Computed values

## InGa₃Sb₄ (P4̄3m)
PBEsol results
remark: doubtful
GH: 16.70 GPa
VRH Young's modulus: 45.10 GPa
maximum phonon frequency at Γ (simulation cell): 202.4 cm⁻¹
VRH Poisson's ratio: 0.350
Vickers hardness HV from an empirical formula: 2.522 GPa
longitudinal sound speed in the polycrystalline material: 3.590 km/s

## Zn2SeTe (P3m1), (11-20) surface, 6.3 Å film
PBEsol+D3(BJ) results
CBM depth below vacuum: 3.6 eV

## GaAl₂P₃ (Imm2), (0 1 0) slab, 5.8 Å thin film
PBE results
E_surf: 1.0 J/m²

## CdCl₂ (R3̄m), ultrathin sheet, 4-layer-thick film
PBE+D3(BJ) results
energy of cleavage: 0.2 J/m²

## bcc Fe, (0 0 1) slab, 15.6 Å thin film
r2SCAN+rVV10 results
remark: doubtful: it includes the strain energy of another functional's geometry
E_surf: 2.6 J/m²
experiment: Fe (Im-3m): mean surface energy = 1.95 J/m²

## InGa₂PAs₂ (I4̄m2)
HSE06@PBE results
theoretical Eg^dir: 1.148 eV

## Sc₄PdPtCd₂Zn₄ (Cm)
PBEsol results
remark: doubtful: the average over energy may be far from the value at the Fermi level itself, and can even change the other way
electronic density of states near the Fermi level (within about 0.4 eV): 0.775 states/eV per atom

## GaAlO₃ (R32), Ce_Al center, site fraction 1/8
PBEsol results
substitution energy: 1.9 eV

## Nb4As3P (C2), W substituting for Nb (site 1 of 3), 1 in 16
r²SCAN results
substitution energy: 1.6 eV

## NaLiAsPN₄ (I4̄), S_N center, site fraction 1/16
r²SCAN results
theoretical largest energy gap near the Fermi level: 1.483 eV
theoretical HOMO-LUMO energy gap ΔEHL: 0.544 eV

## LiCdSn (P63/mmc)
PBEsol results
a-axis length: 4.825 angstrom
cell parameter along the c axis: 6.491 angstrom
volumetric mass density: 6.043 g/cm^3
nearest-neighbor distance averaged over all atoms: 2.932 angstrom
smallest interatomic separation: 2.785 angstrom

## tetragonal LiInO₂, Ti_In center, x_Ti = 12.5%
PBEsol results
theoretical largest energy gap near the Fermi level: 1.946 eV
theoretical HOMO-LUMO energy gap ΔEHL: 0.000 eV
experiment: LiInO2 (I41/amd): optical gap = 4.0 eV (from a Tauc plot, at an unstated temperature, by diffuse reflectance, on a powder)

## Y2ScInN4 (R3m)
PBE results
remark: doubtful: it includes the strain energy of another functional's geometry
formation energy: -1.2 eV per atom

## Be5ZnO6 (Cm), neutral O interstitial, 36-atom cell
LDA results
largest displacement magnitude among host-lattice atoms: 0.658 angstrom

## SnSi₂ (I4̄m2), (1 0 0) slab, film thickness: 6.1 Å, termination: H
PBE0@PBE results
theoretical Eg: 2.3 eV

## HfGeSi₄N₈ (I4̄)
PBE results
remark: doubtful
harmonic average of the effective mass of holes over crystal directions: 2.126 m_e

## ZrGeTe₄ (Cmc2₁)
r²SCAN results
volume per atom: 31 Å³/atom
experiment: volume = 29.04 Å³/atom (150 K, diffraction)

## Mn2STe (R3m), (11-20) surface, 8.3 Å film
PBEsol results
remark: doubtful
work function: 4.7 eV

## InAuAl₂P₄ (Pmm2), V_P (q = 0) center (next to 2 Al and 2 Au), 32-atom supercell
revPBE+D3(BJ) results
electronic density of states near the Fermi level (within about 0.4 eV): 0.251 states/eV per atom

## 4H-Ag (P63/mmc), (0001) surface, 16.4 Å film
PBE+D3(BJ) results
work function: 4.4 eV
experiment: Ag (Fm-3m): work function = 4.3 eV (bulk)

## AlGa₂B₃N₃P₃ (P6̄2m)
PBE+D3(BJ) results
volumetric mass density: 3.161 g/cm^3
nearest-neighbor distance averaged over all atoms: 1.830 angstrom
a-axis length: 5.517 angstrom
cell parameter along the c axis: 6.652 angstrom
average bond length from Al to its 3 closest atoms: 1.803 angstrom
average bond length from Ga to its 3 closest atoms: 1.857 angstrom

## CdSnPbCl₆ (P312)
PET-OMat-S (machine-learned potential) results
GH: 9.76 GPa
VRH Young's modulus: 26.66 GPa
maximum phonon frequency at Γ (simulation cell): 231.0 cm⁻¹
alloy formation enthalpy from the P3̄1m parent compounds CdSn₂Cl₆ and CdPb₂Cl₆: -0.095 meV per atom
VRH Poisson's ratio: 0.366
longitudinal sound speed in the polycrystalline material: 3.373 km/s

## Ga₄ScAlN₆ (Cm)
r²SCAN results
a-axis length: 11.78 angstrom
cell length b: 3.221 angstrom
cell parameter along the c axis: 7.632 angstrom

## WIr₂ (Fd3̄m)
PBEsol results
volumetric mass density: 20.65 g/cm^3
nearest-neighbor distance averaged over all atoms: 2.674 angstrom
a-axis length: 7.151 angstrom
average bond length from Ir to its 6 closest atoms: 2.528 angstrom